formula; symmetry; case; functional; remark; result; observed
chalcopyrite AlCuSe2; I-42d; under uniaxial strain of +0.5% in the [001] direction; SevenNet-l3i5 (machine-learned potential); -; volume 22.2 Å³ per atom; unstrained AlCuSe2 (I-42d): volume = 21.54 Å³/atom (diffraction)
C12H8AgN5Te3; C2; -; rVV10; doubtful: the cell isn't fully relaxed; energy of formation 0.12 eV per atom; -
CoHfGe; Pnma; under uniaxial strain of +1.5% in the [010] direction; PBEsol; -; volume 14.9 Å³ per atom; -
Ga2S3; I41md; uniaxially strained by +2% along [001], zero transverse strain; mBJ; -; mean electron mass 0.39 electron masses; -
Co5NbTi4; P4/mmm; (100) plane strained biaxially by -1.6%; PBEsol; -; theoretical band gap 0.00 eV; -
MgLa2NiIn; P4/mmm; -; r²SCAN; -; "lattice constant a 5.299 Å; lattice constant c 5.000 Å; density 5.626 g/cm³; mean distance to the nearest neighbour 2.788 Å; shortest distance from La to its first shell of neighbours 2.649 Å; longest distance from La to its first shell of neighbours 2.649 Å"; -
ZnAu5Ag4; P2/m; under uniaxial strain of +0.5% in the [100] direction; MGGAC; -; density of states within about 0.2 eV of the Fermi level 0.264 states/eV per atom; -
MoIn2O6; I-42m; -; LAK; -; volume 13.2 Å³ per atom; -
LiHg2InS4; Pmn21; -; r²SCAN; -; theoretical band gap 1.27 eV; -
RbTe; P-62m; at 2 GPa; r²SCAN; -; mean electron mass 0.23 electron masses; -
HgSnSeTe; P3m1; -; r2SCAN+rVV10; -; volume 32.5 Å³ per atom; -
V5S8; C2/m; (100) plane strained biaxially by +1.5%; r²SCAN; -; volume 17.9 Å³ per atom; -
Ta4AuC2As; P-6m2; -; PET-MAD-S 1.6 (machine-learned potential); -; "shear modulus (Hill average) 92.10 GPa; Young's modulus (Hill average) 240.2 GPa; elastic constant C11 307.8 GPa; elastic constant C12 114.5 GPa; elastic constant C13 173.3 GPa; elastic constant C33 310.6 GPa"; -
Sr2NaKCl6; R3; -; r²SCAN; -; theoretical band gap 6.04 eV; -
Li8TeSe3O16; P2; -; r²SCAN; -; volume 9.9 Å³ per atom; -
Ga3AlTeSeS2; P1; P1 atomic arrangement with 0% mixed pairs; BEEF-vdW; doubtful: it includes the strain energy of another functional's geometry; energy of formation -0.58 eV per atom; -
Ni3AuIn2; P6/mmm; -2.4% biaxial strain in the (0001) plane; PBEsol; -; volume 15.8 Å³ per atom; -
Cd2CrAl3O8; R-3m; +3.38% shear strain between [11-20] and [0001]; PBEsol0; -; theoretical band gap 4.64 eV; -
MgSc3O; Cmmm; -; BEEF-vdW; -; volume 18.5 Å³ per atom; -
GdLaH2I4; C2/m; -; HSE03; -; theoretical band gap 3.35 eV; -
C12Cl8AuN5O3; C2; -; mTASK; doubtful; mean electron mass 6.06 electron masses; -
Sn2CdPbTe4; P2/m; -; PET-OMAD-S (machine-learned potential); -; energy of formation -0.30 eV per atom; -
Al2Ge2O7; C2/m; at 9 GPa; r²SCAN; -; "lattice constant a 5.895 Å; lattice constant b 8.147 Å; lattice constant c 4.787 Å; density 4.598 g/cm³; mean distance to the nearest neighbour 1.751 Å; mean distance from the Al site to its 6 nearest neighbours 1.929 Å"; -
HfZr4N5; I4/mmm; -; HSE06; -; density of states within about 0.2 eV of the Fermi level 0.270 states/eV per atom; -